PBEsol run on NbS (F-43m) finished: average DOS within approximately ±0.2 eV of the Fermi level = 1.214 states/eV per atom, mean Fermi speed = 3.965 10⁵ m/s, ΔE relative to P-6m2 = 728.7 meV/atom
MS2 run on SrPdGa3 (Cmcm), +3% uniaxial strain along [100] finished: average DOS within approximately ±0.2 eV of the Fermi level = 0.298 states/eV per atom
PBEsol run on MgZnO2 (P3m1), cell parameters taken from CdZnO2 finished: theoretical band gap = 1.1 eV; vs experiment: Mg0.5Zn0.5O (alloy): band gap 4.5 eV (film)
PBEsol run on HfZrO4 (Pmmn), +3% strain along the [010] axis, no transverse cell relaxation finished: energy difference ΔE with respect to the unstrained lattice = 11.46 meV/atom, uniaxial stress (tension positive) = 10.68 GPa
HSE06@PBE run on As4P3Br3, sheet, +1.2% uniaxial strain along a shortest lattice vector (remark: doubtful) finished: electron affinity (EA) = 4.3 eV
PBEsol run on In2BP3 (P3m1) finished: average DOS within approximately ±0.2 eV of the Fermi level = 0.029 states/eV per atom, VRH shear modulus G = 31.49 GPa, polycrystalline Young's modulus (Hill) = 83.23 GPa, C11 = 102.9 GPa, C12 = 59.20 GPa, C13 = 49.98 GPa
PET-MAD-S 1.6 (machine-learned potential) run on HfZrS4, two-dimensional structure, isotropic in-plane strain of -1% finished: energy difference ΔE with respect to the unstrained lattice = 2.192 meV/atom, mean in-plane 2D stress (positive = tensile) = -0.913 N/m
r2SCAN run on AlCu (R-3m) finished: volume per atom = 13 Å3/atom; vs experiment: AlCu (C2/m): volume 14.03 Å³/atom (diffraction)
LDA run on Hf2TiSe4Te2 (P3m1), (0001) in-plane biaxial strain of +0.8% (remark: doubtful) finished: average DOS within approximately ±0.2 eV of the Fermi level = 0.217 states/eV per atom
PET-OMAD-S (machine-learned potential) run on Hg4BeSeTe4 (R3m) finished: enthalpy of formation = -0.1 eV/atom
PBE run on WSiC2 (P63mc), -1.5% biaxial strain in the (0001) plane finished: a-axis lattice constant = 3.059 Å, c = 11.37 Å, mass per unit volume = 8.505 g/cc, mean nearest-neighbour (NN) spacing = 1.930 Å, min. W–1NN distance = 2.039 Å, maximum distance from W to its first-shell neighbors = 2.121 Å
PBE+D3(BJ) run on Nb2S2TeSe (R3m), (0001) in-plane biaxial strain of -0.75% finished: out-of-plane strain normal to (0001) = 0.166 %
PBE run on cubic RbPbBr3 (Pm-3m) finished: enthalpy of formation = -1.3 eV/atom
PBE+D3(BJ) run on BiSb3Te6 (R3m), (0001) in-plane biaxial strain of -4.5% finished: volume per atom = 30 Å3/atom
LDA run on TiF (P63mc), pressurized to 10 GPa finished: net magnetization = 0.3 Bohr magnetons per atom
PBEsol run on MnFeCo6 (P4/mmm) (remark: doubtful) finished: volume per atom = 10 Å3/atom